Calculated properties

According to DFT (LDA), KFeO2 [Pbca] has a site-resolved spin magnetic moment of Fe of 2.90 μB. Measurements on it find an ordered moment of 3.91 μB (for Fe, neutron powder diffraction).

According to DFT (r2SCAN), La4FeSb2Se10 [No. 57] has a site-resolved spin magnetic moment of Fe of 3.25 μB.

According to DFT (r2SCAN), CuFeS2 [I-42d] has a site-resolved spin magnetic moment of Fe of 3.37 μB. Experiment gives it an ordered moment of 3.85 μB (for Fe).

At the r²SCAN+D4 level, K2FeGe3Se8 [No. 4] shows a site-resolved spin magnetic moment of Fe of 3.32 μB.

According to LAK, FeGe(OH)6 [No. 1] has a site-resolved spin magnetic moment of Fe of 3.52 μB.

According to HSEsol, LaFe4Sb12 [No. 204] has a site-resolved spin magnetic moment of Fe of 1.88 μB.

At the BLYP level, FeTe2O5Br [No. 14] (remark: it relaxed far from the starting structure) shows a site-resolved spin magnetic moment of Fe of 3.64 μB. Experimentally, FeTe2O5Br (P21/c) has an ordered moment of 4.02 μB (single crystal, for Fe, amplitude of incommensurate modulated moment, combined 1.8 K and 5 K data, neutron diffraction).

At the r²SCAN+D4 level, Fe2MnSi [Fm-3m] shows a site-resolved spin magnetic moment of Fe of 0.87 μB and a site-resolved spin magnetic moment of Mn of 2.74 μB. In the lab, it shows an ordered moment of 2.3 μB (L2_1 full Heusler, for Mn, neutron diffraction).

At the HSEsol level, orthorhombic YFeO3 [Pnma] shows a site-resolved spin magnetic moment of Fe of 3.95 μB.

At the optB88-vdW level, calcite-type FeBO3 [No. 167] shows a site-resolved spin magnetic moment of Fe of 3.69 μB. When FeBO3 (R-3c) is measured, the ordered moment is 4.7 μB (for Fe, 77 K).

According to BEEF-vdW, hexagonal Fe2P has a site-resolved spin magnetic moment of Fe of 2.29 μB. In experiments on it, the ordered moment is 1.7 μB (single crystal, for Fe, 77 K, polarized neutron diffraction at liquid-nitrogen temperature).

At the optB88-vdW level, B35 FeGe shows a site-resolved spin magnetic moment of Fe of 1.49 μB. As measured, it has an ordered moment of 1.67 μB (hexagonal, for Fe, 4.2 K).

According to BEEF-vdW, FeAl2O4 spinel has a site-resolved spin magnetic moment of Fe of 3.21 μB.

At the revPBE+D3 level, L12 FePt3 shows a site-resolved spin magnetic moment of Fe of 3.27 μB and a site-resolved spin magnetic moment of Pt of 0.00 μB. In experiments on FePt3 (Pm-3m), the ordered moment is 3.3 μB (for Fe, neutron diffraction).

At the PBE+U level, SrFe2As2 [No. 139] shows a site-resolved spin magnetic moment of Fe of 3.13 μB. Measurements on it find an ordered moment of 0.94 μB (for Fe).

At the rVV10 level, hedenbergite (CaFeSi2O6) shows a site-resolved spin magnetic moment of Fe of 3.40 μB.